Calculated properties

Q: What does PET-MAD-S 1.6 (machine-learned potential) give for Ni3Sn2Te2 (space group R-3m)?
A: The mean atomic volume is 19 Å^3/atom.

Task: estimate the LDA result for KInSe2 (space group I4/mcm).
Answer: mean atomic volume 26 Å^3/atom
Experimentally, KInSe2 (C2/c) has a volume of 31.17 Å³/atom (diffraction).

Task: estimate the PBEsol result for CaNi2P2 (space group I4/mmm).
Answer: mean atomic volume 14 Å^3/atom

Q: What does optB88-vdW give for B2 CuPd (space group Pm-3m)?
A: The mean atomic volume is 14 Å^3/atom.
When it is measured, the volume is 13.34 Å³/atom (diffraction).

Q: What does r2SCAN give for Ta2VMoC2 (space group P3m1)?
A: The mean atomic volume is 13 Å^3/atom.

Task: estimate the r2SCAN result for HfTaN2 (space group P-6m2).
Answer: mean atomic volume 11 Å^3/atom

Task: estimate the PBE result for KTaSe3 (space group Pm-3m).
Answer: mean atomic volume 27 Å^3/atom

Task: estimate the PBE result for AlBP2 (space group P3m1) (under uniaxial strain of -3% in the [1-100] direction).
Answer: mean atomic volume 16 Å^3/atom